Formula, Space group, Case, experimental value, Method, Remark, Cell volume per atom [Å³/atom]
Cd1 Mg2 O5 Zn2, "R3m, No. 160", -, -, SevenNet-0+D3(BJ) (machine-learned potential), -, 13
cubic GeTe, Fm-3m, -, volume = 27.27 Å³/atom (diffraction), SevenNet-l3i5 (machine-learned potential), -, 27
Co7 W1, "P4/mmm, No. 123", -, -, GGA-PBEsol, -, 11
MgZn5O6, P31m, +2% biaxial strain in the (10-10) plane, -, GGA-PBE, -, 13
PtCdSeTe, P4/mmm, -, -, r²SCAN, -, 22
In2GaAlN4, Cm, +0.75% uniaxial strain along [100], -, PET-OMAD-S (machine-learned potential), -, 13
Al1 In1 P1 Sb1, "P3m1, No. 156", -, -, LAK, -, 29
PtCu3, Pm-3m, at 5 GPa, -, GGA-PBEsol, -, 12
Au2 In1, "I4/mmm, No. 139", -, -, r²SCAN, -, 19
ordered Sn₁.₅Ge₁.₅N₄, "Pm, No. 6", (001)-plane biaxial strain: +3%, -, GGA-PBEsol, -, 15
Pb2BiTaO6, I4/m, -, -, SevenNet-0 (machine-learned potential), -, 16
CsCl-type PtAl, -, -, -, GGA-PBE, -, 15
Mo2 Nb1 S8 W1, "Imm2, No. 44", -, -, GFN1-xTB (tight binding), -, 17
LiPt2Ge, Fm-3m, -, -, GGA-PBEsol, -, 14
Ag1 In1 O1, "C2/c, No. 15", -, -, GGA-PBEsol, -, 19
O3 Pb2, "P2₁/c, No. 14", [100] axis strained uniaxially by +3.6%, unstrained O3 Pb2 (P21/c): volume = 15.28 Å³/atom (diffraction), GGA-PBEsol, -, 16
Cd3HgS4, Pm, -, -, GGA-PBEsol, -, 25
Cu1 Pt7, "Fm3̄m, No. 225", -, volume = 14.77 Å³/atom (diffraction), GFN1-xTB (tight binding), -, 17
Cu1 Hf2, "Fd3̄m, No. 227", -, Cu1 Hf2 (I4/mmm): volume = 18.64 Å³/atom (diffraction), GGA-PBE, -, 21
ordered Sn₀.₅Si₀.₅O₂, "P3̄m1, No. 164", -, -, GGA-PBE, -, 22
As1 Se3 Tl3, "R3m, No. 160", -, volume = 28.50 Å³/atom (diffraction), GGA-PBEsol, -, 28
As2 Ba2 O2 Zn3, "I4/mmm, No. 139", -, -, GGA-PBEsol, -, 19
Al1 Ga2 In1 Sb4, "Pmm2, No. 25", (001)-plane biaxial strain: -1.6%, -, r²SCAN, -, 30
Al1 As1 In1 N1, "P3m1, No. 156", -, -, r²SCAN, -, 19
antiperovskite La3InN, Pm-3m, -, volume = 26.96 Å³/atom (diffraction), PET-MAD-S 1.6 (machine-learned potential), -, 27
Rh2Ni3Al10, P4/mmm, +4.5% biaxial strain in the (001) plane, -, GGA-PBE, -, 17
BiAlO3, R3m, at 2.5 GPa, -, PET-OMAD-S (machine-learned potential), -, 11
NaMgHI2, P2/m, -, -, GGA-PBEsol, -, 26
Al1 Ga1 P1 Sb1, "R3m, No. 160", -, -, PET-OMat-S (machine-learned potential), -, 25
ordered TiSi₀.₇₅Ge₀.₂₅, "P2/m, No. 10", -, -, MACE-MPA-0 (machine-learned potential), doubtful, 15
Au1 Na1 O8 Re2, "I4̄, No. 82", external pressure of 4.5 GPa, -, r²SCAN, -, 13
TiPt6Si6, P6/mmm, at 10 GPa, -, GGA-PBE, -, 15